## FeCoB2 (Pmc21)
DFT (LDA) results
mean atomic volume: 7 Å³ per atom

## V4P2O (P-6m2)
DFT (r2SCAN) results
mean atomic volume: 13 Å³ per atom

## LuScTa2O8 (P2), -2.25% biaxial strain in the (001) plane
MACE-MPA-0+D3(BJ) (machine-learned potential) results
mean atomic volume: 12 Å³ per atom

## HfSSe (P3m1), -2.4% biaxial strain in the (0001) plane
optB88-vdW results
mean atomic volume: 23 Å³ per atom

## NbMoSe4 (P-6m2)
optB88-vdW results
mean atomic volume: 22 Å³ per atom

## Ta2VN3 (P-6)
PET-OMAD-S (machine-learned potential) results
E_form: -1.2 eV atom⁻¹

## ScRh6C2Se2 (Pm), +3% biaxial strain in the (010) plane
DFT (PBE) results
density of states within about 0.4 eV of the Fermi energy: 0.611 states/eV per atom

## Ru4GeSi3 (R3)
BLYP results
mean atomic volume: 15 Å³ per atom

## cadmium sulphide (F-43m), on the lattice of CdSe
DFT (PBE) results
Hill-averaged Poisson ratio: 0.230
longitudinal sound velocity v_l (polycrystalline): 3.580 km s⁻¹
transverse wave speed c_T in a polycrystalline solid: 2.120 km s⁻¹
Debye temperature from elastic wave velocities: 225.5 K
measured: unstrained CdS (P63mc): Poisson's ratio 0.38, longitudinal speed of sound 4.5 km/s (single crystal, 300 K, piezoelectrically active mode); unstrained CdS (hexagonal, class 6mm, P63mc): transverse speed of sound 1800 m/s (piezoelectrically stiffened shear mode v4D); unstrained CdS (wurtzite, P63mc): Debye temperature 220 K

## SnTaVS6, free-standing 2D crystal
DFT (r2SCAN) results
remark: doubtful
work function: 5.8 eV

## ordered Ge0.25Si0.75 (Pmn21), +3% biaxial strain in the (010) plane
Tersoff (force field) results
min. optical phonon freq. at Γ (imag. as negative): 132.6 cm^-1

## ordered HgS0.5Se0.5 (R-3m)
DFT (PBE) results
mean atomic volume: 23 Å³ per atom

## ZrTi2N3 (I4/mmm), -4.5% uniaxial strain along [100]
DFT (LDA) results
density of states within about 0.2 eV of the Fermi energy: 0.371 states/eV per atom

## ordered Mg0.5Hg0.5S (P4/mmm)
PET-OMat-S (machine-learned potential) results
K_0: 69 GPa

## 3C-elemental silver
r²SCAN+D3(BJ) results
density of states within about 0.2 eV of the Fermi energy: 0.253 states/eV per atom
average Fermi velocity: 14.84 10⁵ m/s
Voigt–Reuss–Hill shear modulus: 33.77 GPa
VRH Young's modulus: 92.26 GPa
elastic stiffness c11: 138.2 GPa
elastic stiffness c12: 103.0 GPa
measured: shear modulus 28.6 GPa, Young's modulus 83 GPa (polycrystal, annealed, commercial purity), C11 124 GPa (A1, single crystal, 298 K, adiabatic), C12 92 GPa (cubic, 298 K)

## RhPd2Ni (Pmm2)
DFT (PBEsol) results
ρ: 11.62 g/cc
average nearest-neighbor distance: 2.594 Å
unit cell dimension a: 2.682 Å
lattice constant b: 3.708 Å
cell parameter along the c axis: 5.383 Å
average Rh-site bond length (12 nearest neighbors): 2.653 Å

## Rb2B2VO6 (R-3m)
PBE+U results
unit cell dimension a: 5.203 Å
cell parameter along the c axis: 18.84 Å

## SiSSe, free-standing 2D crystal, on the lattice of GeSSe
PET-MAD-S 1.6 (machine-learned potential) results
remark: without LO-TO splitting
highest Γ-point phonon frequency: 506 cm^-1

## Ge2As2Te5 (P-3m1)
rev-vdW-DF2 results
mean atomic volume: 28 Å³ per atom

## ZrSi2O6 (C2)
WC results
reciprocal of the direction-averaged inverse hole effective mass: 4.316 m_e

## Y2ScAlN4 (R-3m), +0.5% biaxial strain in the (10-10) plane
PET-OMat-S (machine-learned potential) results
E_strained − E_unstrained: 0.598 meV per atom
average in-plane normal stress (+ tensile, − compressive): 1.560 GPa

## In2GaS3 (Immm), -1.5% biaxial strain in the (001) plane
PET-OMat-S (machine-learned potential) results
E_strained − E_unstrained: 2.714 meV per atom
average in-plane normal stress (+ tensile, − compressive): -1.360 GPa

## KBiTi2O6 (Fm-3m), at 6 GPa
PBE+SOC results
mean atomic volume: 12 Å³ per atom

## wurtzite mercuric telluride (P63mc)
DFT (PBEsol) results
ρ: 7.866 g/cc
average nearest-neighbor distance: 2.821 Å
unit cell dimension a: 4.603 Å
cell parameter along the c axis: 7.553 Å
average Hg-site bond length (4 nearest neighbors): 2.823 Å
measured: HgTe (coloradoite, F-43m): density 8.07 g/cm³ (natural mineral, specific gravity)

## BAlAsBi (P3m1)
PBE+D4 results
remark: doubtful: the gap is so narrow that the bands may be inverted
reciprocal of the direction-averaged inverse hole effective mass: 0.087 m_e

## Ga2NAs (Cm), +1% biaxial strain in the (001) plane
MACE-MPA-0 (machine-learned potential) results
mean atomic volume: 17 Å³ per atom

## Ge5C3 (P-43m)
DFT (LDA) results
E_form: 0.6 eV atom⁻¹

## CdAuSb (P4/nmm)
MACE-MPA-0 (machine-learned potential) results
E_form: 0.0 eV atom⁻¹

## rock-salt AgCl (Fm-3m)
DFT (PBE) results
remark: without LO-TO splitting
highest Γ-point phonon frequency: 95 cm^-1
measured: highest zone-centre phonon 105 cm⁻¹ (290 K, far-infrared reflection)

## WCr3O12 (Pm)
rev-vdW-DF2 results
ρ: 4.599 g/cc
average nearest-neighbor distance: 1.687 Å
unit cell dimension a: 4.044 Å
lattice constant b: 3.522 Å
cell parameter along the c axis: 13.48 Å
lattice angle β of the conventional cell: 90.22 deg

## Cr2HF (P-4m2)
DFT (r2SCAN) results
remark: not the ground state
theoretical band gap: 0.0 eV

## Mg17La2 (P63/mmc), -1% biaxial strain in the (11-20) plane
DFT (PBE) results
unit cell dimension a: 10.29 Å
cell parameter along the c axis: 10.05 Å
ρ: 2.470 g/cc
average nearest-neighbor distance: 3.031 Å
min. La–1NN distance: 3.517 Å
largest La–ligand distance in the first coordination shell: 4.000 Å
measured: unstrained Mg17La2 (hexagonal, P63/mmc): a = 10.36, c = 10.24 Å